Simulation summary

Compound & Space group & System & Method & Calculated bandgap energy [eV] & experiment \\
\hline
HgSnBi2 & Fm-3m, No. 225 & - & HISS+SOC & 0.00 & - \\
(010)-oriented monoclinic scandium oxyfluoride surface & P2_1/c, No. 14 & 5.1 Å film & PBEsol & 2.66 & - \\
(10-10)-oriented Ca3Au2AgIn3 surface & P-62m, No. 189 & 20.5 Å film & HSE06 & 0.00 & - \\
Cs2Li3At5 & C2/m, No. 12 & - & HSEsol & 3.60 & - \\
aluminum diboride & - & (11-20) slab, about 8 Å thick, with Zr for the outermost Al & HSE06 & 0.00 & - \\
(100)-oriented CuIrS2 surface & C2/m, No. 12 & 17.5 Å film & r²SCAN & 0.70 & - \\
NbAgIn & Cmcm & - & HSE06 & 0.00 & - \\
(100)-oriented Pd4Au4Ag surface & I4/mmm, No. 139 & 16.9 Å film & HSE06 & 0.00 & - \\
(010)-oriented GeSi3C3Sn surface & Amm2, No. 38 & 10.3 Å film & r²SCAN+SOC & 0.00 & - \\
RbO3 & P21/c & - & PBEsol & 0.00 & - \\
Au2Sb & P63/mmc & (0001) surface, 8.6 Å film & LDA & 0.00 & - \\
alpha-PbO2-type SnO2 & Pbcn & - & GW (G0W0 from r²SCAN) & 3.31 & SnO2 (Pbcn): band gap = 3.74 eV (film, optical transmission) \\
(010)-oriented Pd3Au4Cu surface & C2/m, No. 12 & 6.0 Å film & r²SCAN & 0.00 & - \\
SrCaMgPSb & Cmc2_1, No. 36 & - & r²SCAN & 1.21 & - \\
Ta2W & - & (110) slab, about 9 Å thick ({611} on the underlying cubic axes), with Mo for the outermost W & PBEsol & 0.00 & - \\
(001)-oriented tetragonal yttrium dicarbide surface & - & 6.1 Å film & r²SCAN+rVV10 & 0.00 & bulk YC2 (CaC2 type (C11a), body-centred tetragonal, I4/mmm): band gap = 0 eV (a metal, no gap) \\